Simulation summary

Compound & Symmetry & Case & Functional & Remark & Result & observed \\
\hline
wolframite-type gallium niobate(010) & - & film thickness 5.6 Å & r2SCAN meta-GGA & doubtful: the cells may differ in a second way, such as a distortion that only some of them made, so their differences needn't come from the stated change & surface energy σ 0.67 J m-2 & - \\
Hf3 S6 Te4 Zr2 & P1 & neutral Te$_\text{S}$ defect (site 6 of 6), pure-element reservoirs, 30-atom supercell & r2SCAN+D3(BJ) & - & formation energy 1.25 eV & - \\
Ni3 Pt2 & Pm & - & AM05 & - & net spin moment 0.54 μB/atom & - \\
Ag1 Ba1 Zn2 & R$\bar{3}$m & neutral Zn$_\text{Ag}$ defect, pure-element reservoirs, 32-atom supercell & r2SCAN meta-GGA & - & formation energy -0.07 eV & - \\
Hf2 Mo1 N6 Zr3 & P31m & neutral V$_\text{Hf}$ defect, calculated in a cell of 36 atoms & WC & - & DOS near E$_{F}$ (about ±0.4 eV) 0.395 states/eV per atom & - \\
lanthanum dititanate & C2/m & - & HSE06 hybrid DFT & - & heat of formation -3.45 eV/atom & - \\
Cu3PSe4 & Pmn21 & Co substituting for Cu (site 2 of 2), 1 in 12 & TPSSh & doubtful: the result may owe much to the strain of another method's geometry & computed max. energy gap near E$_{F}$ 0.660 eV; computed HOMO-LUMO energy gap ΔE$_{HL}$ 0.660 eV & Cu3PSe4 (Pmn21): optical gap = 1.4 eV (at room temperature, by diffuse reflectance, on a powder) \\
barium titanate(001) & C2/m & film thickness 18.1 Å & MACE-MPA-0 (machine-learned potential) & - & surface energy σ 0.71 J m-2 & - \\